{"compound": "CsH5K4", "space_group": "C2/m", "system": "-1.5% (001) biaxial strain", "method": "HSE", "calculated smallest valence-to-conduction band gap at the same k-point [eV]": 3.981}
{"compound": "TiSiC2", "space_group": "P-4m2", "system": "-2% uniaxial strain along [001]", "method": "r²SCAN", "calculated smallest valence-to-conduction band gap at the same k-point [eV]": 0.627}
{"compound": "BGa3P4", "space_group": "R3m", "system": "uniaxially strained by -2% along [0001]", "method": "r2SCAN+D3(BJ)-ATM", "calculated smallest valence-to-conduction band gap at the same k-point [eV]": 0.950}
{"compound": "BeCN2", "space_group": "I-4m2", "system": "+4.5% (001) biaxial strain, out-of-plane dimension fixed", "method": "HSE", "calculated smallest valence-to-conduction band gap at the same k-point [eV]": 5.472}
{"compound": "H2LiN", "space_group": "P-421m", "method": "DFT-LDA", "calculated smallest valence-to-conduction band gap at the same k-point [eV]": 3.977}
{"compound": "cubic perovskite KO3Ta", "method": "mBJ", "calculated smallest valence-to-conduction band gap at the same k-point [eV]": 4.225, "lab value": "smallest direct gap = 4.35 eV (single crystal, spectroscopic ellipsometry)"}
{"compound": "Hg2Mg4SeTe5", "space_group": "P3m1", "system": "uniaxially strained by -0.8% along [11-20]", "method": "GW (G0W0@r2SCAN)", "calculated smallest valence-to-conduction band gap at the same k-point [eV]": 0.771}
{"compound": "BeS2TeZn2", "space_group": "Imm2", "method": "HSE", "calculated smallest valence-to-conduction band gap at the same k-point [eV]": 2.397}